At the DFT-LDA level, GaAlSb2 in F-43m (remark: doubtful: the gap is so narrow that the bands may be inverted) shows an electron effective mass of 0.03 m_e.
At the DFT (PBE) level, Cr3Nb2N5 in R-3m (at 3 GPa) shows a magnetic moment of 0.58 μB/atom.
At the DFT (PBEsol) level, WTiC2 in P3m1 shows a volume of 12.0 Å³/atom.
At the DFT-LDA level, Ru4GeSi3 in R3 (on the lattice of Ni4GeSi3) shows a mean distance to the nearest neighbour of 2.317 Å and a mean distance from the Ru site to its 13 nearest neighbours of 2.564 Å.
Measurements on unstrained MgCr2O4 (Fd-3m) find a volume of 10.33 Å³/atom (diffraction). According to rigid-ion Morse (force field), MgCr2O4 in Cmc21 (-1% uniaxial strain along [001]) has a volume of 9.5 Å³/atom.
At the PET-MAD-S 1.6 (machine-learned potential) level, Zr2CN in Pnma shows a formation energy of -1.42 eV/atom.
At the PET-OMAD-S (machine-learned potential) level, Ge5Si11 in Pm (+2% biaxial strain in the (010) plane, other dimensions held) shows an energy relative to the unstrained cell of 10.03 meV/atom and a mean in-plane stress, positive in tension of 3.689 GPa.
At the DFT (PBE) level, Ta3VO10 in Pm shows a formation energy of -2.66 eV/atom.
Measurements on unstrained WMoS4 (alloy, P63/mmc) find a smallest direct gap of 1.85 eV (photoluminescence). According to GFN1-xTB (tight binding), WMoS4 in Pm (+0.5% biaxial strain in the (001) plane) has a computed smallest direct gap of 1.694 eV.
In experiments on SrTe (Fm-3m), the smallest direct gap is 3.6 eV (optical spectroscopy). According to r2SCAN meta-GGA, rock-salt SrTe has a computed band gap of 2.06 eV.
At the MACE-MPA-0 (machine-learned potential) level, AuCuSn8 in C222 (+2% uniaxial strain along [100]) shows an energy relative to the unstrained cell of 1.169 meV/atom and a uniaxial stress, positive in tension of 0.735 GPa.
At the DFT (PBE) level, LaLuNb2O8 in C2 (remark: doubtful) shows a hole mass (harmonic mean over directions) of 1.753 m_e.
According to DFT (PBEsol), Ba3Mo2O7 in I4/mmm (-3% biaxial strain in the (110) plane) has a lattice constant a of 4.011 Å, a lattice constant c of 20.61 Å, a density of 7.180 g/cm³, a mean distance to the nearest neighbour of 2.142 Å, a shortest distance from Mo to its first shell of neighbours of 1.946 Å and a longest distance from Mo to its first shell of neighbours of 2.006 Å.
At the PBE+U level, weberite Na2CoFeF7 in Imma shows a lattice constant a of 7.335 Å, a lattice constant b of 10.47 Å and a lattice constant c of 7.627 Å.
According to DFT-LDA, Pb3AsPO8 in R3m (at 8 GPa) (remark: doubtful) has a hole mass (harmonic mean over directions) of 1.430 m_e.
According to DFT (PBEsol), ZrN in P6_3/mmc (-1% uniaxial strain along [0001]) has a density of states within about 0.2 eV of the Fermi level of 0.351 states/eV per atom, a mean Fermi velocity of 4.670 10⁵ m/s, an energy relative to the unstrained cell of 2.109 meV/atom and a uniaxial stress, positive in tension of -5.343 GPa.
As measured, CaMoO3 (Pnma) at ambient pressure has a volume of 11.84 Å³/atom (diffraction). At the LAK level, CaMoO3 in Pm-3m (at 20 GPa) shows a volume of 11.5 Å³/atom.
According to PBE0@PBE, Ge3Sb2S3Te3 in Cm (+1.5% biaxial strain in the (100) plane, other dimensions held) has a computed smallest direct gap of 1.517 eV.
According to DFT-LDA, Mo2SeS3 in P3m1 (+0.8% biaxial strain in the (0001) plane) has an electron effective mass of 0.63 m_e.
At the DFT (PBEsol) level, SnSi5C6 in P3m1 (-1.6% biaxial strain in the (0001) plane) shows an energy relative to the unstrained cell of 9.719 meV/atom and a mean in-plane stress, positive in tension of -8.853 GPa.
At the MACE-MPA-0+D3(BJ) (machine-learned potential) level, Al3P2As in Cc (remark: without LO-TO splitting) shows a highest zone-center phonon of 426 cm-1.
At the DFT (PBEsol) level, Ga2AlAs3 in P-4m2 (+1.5% biaxial strain in the (110) plane) shows a strain normal to the (110) plane of -1.460 %.
At the HSE06 hybrid DFT level, LaAgOTe in P3m1 shows a computed band gap of 0.41 eV.
According to MACE-MPA-0 (machine-learned potential), ScN in F-43m (on the lattice of GaN) has an elastic constant C11 of 235.8 GPa, an elastic constant C12 of 327.1 GPa and an elastic constant C44 of 27.99 GPa.
At the DFT (PBEsol) level, BaAl2SnO6 in R32 (at 7.5 GPa) shows a lattice constant a of 5.287 Å, a lattice constant c of 13.14 Å, a density of 6.361 g/cm³ and a mean distance to the nearest neighbour of 1.977 Å.
As measured, SiC (R3m) has a volume of 10.33 Å³/atom (diffraction). According to AM05, SiC in Imm2 has a volume of 10.7 Å³/atom.
At the MACE-MPA-0 (machine-learned potential) level, ScZnInO4 in R3m (+3% shear strain between [0001] and [11-20]) shows an energy relative to the unstrained cell of 1.781 meV/atom and a shear stress of 1.453 GPa.
At the SevenNet-0 (machine-learned potential) level, InBaH3 in Pm-3m (on the lattice of LiBaH3) (remark: without LO-TO splitting) shows a highest zone-center phonon of 545 cm-1.
According to PBE+D3(BJ), WMoS2Se2 in P-6m2 has a volume of 18.5 Å³/atom.
According to DFT-LDA, LaLuAl2O6 in P4/mmm has a formation energy of -3.59 eV/atom.
According to r2SCAN meta-GGA, Ge2As2Te5 in P-3m1 (+1% uniaxial strain along [11-20]) (remark: doubtful: the k-points may have missed a band edge, or a crossing of bands) has a computed band gap of 0.27 eV.
According to DFT (PBEsol), In2Al2As3Sb in R3m has a volume of 27.0 Å³/atom.